AgCuIn2S4 in I-42m | DFT-HSE06 | computed minimum direct energy gap: 1.143 eV
MgPb<sub>6</sub>S<sub>7</sub> in C2/m, monoclinic, (001) face, 9.1 Å film | HSEsol | computed minimum direct energy gap: 1.944 eV
Ba2SeH2 in P-3m1, (10-11) surface, 13.9 Å film | DFT-HSE06 | computed minimum direct energy gap: 2.772 eV
HSe<sub>2</sub>V in R3m, rhombohedral | rVV10 | computed minimum direct energy gap: 1.493 eV
LaYO<sub>3</sub> (lanthanum yttrium oxide) in P6/mmm, hexagonal, (10-11) face, 12.1 Å film | HSE12 | computed minimum direct energy gap: 3.958 eV
ZrSe<sub>2</sub> (zirconium diselenide) in R-3m, rhombohedral, freestanding sheet, 1 layer | TASK | computed minimum direct energy gap: 1.868 eV; vs experimental value: bulk ZrSe2 (P-3m1): smallest direct gap = 1.61 eV
β-boron trioxide, (010) face, 4.6 Å film | GAM | computed minimum direct energy gap: 6.681 eV
Be<sub>3</sub>Cd<sub>2</sub>Se<sub>3</sub>Te<sub>3</sub>Zn in P31m, trigonal, (10-10) face, 18.3 Å film | revTPSS | computed minimum direct energy gap: 1.796 eV
S<sub>2</sub>SeZn<sub>3</sub> in P3m1, trigonal, (11-20) face, 5.8 Å film | HSE06@PBE | computed minimum direct energy gap: 3.377 eV
AlBiO<sub>6</sub>Sr<sub>2</sub> in I4/m, tetragonal, (100) face, 5.6 Å film | DFT-HSE06 | computed minimum direct energy gap: 2.567 eV
YS<sub>2</sub> (yttrium disulfide) in C2/m, monoclinic, (010) face, 8.5 Å film | HISS+SOC | computed minimum direct energy gap: 3.345 eV
BiCsNa<sub>2</sub> in P-3m1, trigonal, (10-11) face, 8.9 Å film | sX-LDA | computed minimum direct energy gap: 0.232 eV